Calculated properties

Ga5AlP6 (C222), -1.2% biaxial strain in the (001) plane
functional: GGA-PBEsol
harmonic mean of the directional hole effective masses: 0.236 mₑ
ΔE vs. the undeformed cell: 2.576 meV per atom
avg. in-plane stress (+ = tension): -1.727 GPa

tetragonal barium titanate (P4mm), -1.2% [110] uniaxial strain
functional: SevenNet-l3i5 (machine-learned potential)
atomic volume: 13 A^3/atom
measured: unstrained BaTiO3 (P4mm): volume = 12.86 Å³/atom (diffraction)

TiWO5 (Pm), -1% biaxial strain in the (001) plane
functional: r²SCAN
largest Ti–ligand distance in the first coordination shell: 2.176 Å
out-of-plane strain normal to (001): 0.780 %

vanadium pentoxide (V2O5) (I4/mmm)
functional: MS2
remark: doubtful: it includes the strain energy of another functional's geometry
formation enthalpy: -2.2 eV per atom
measured: V2O5 (Pmmn): formation enthalpy = -370.6 kcal/mol (298.15 K)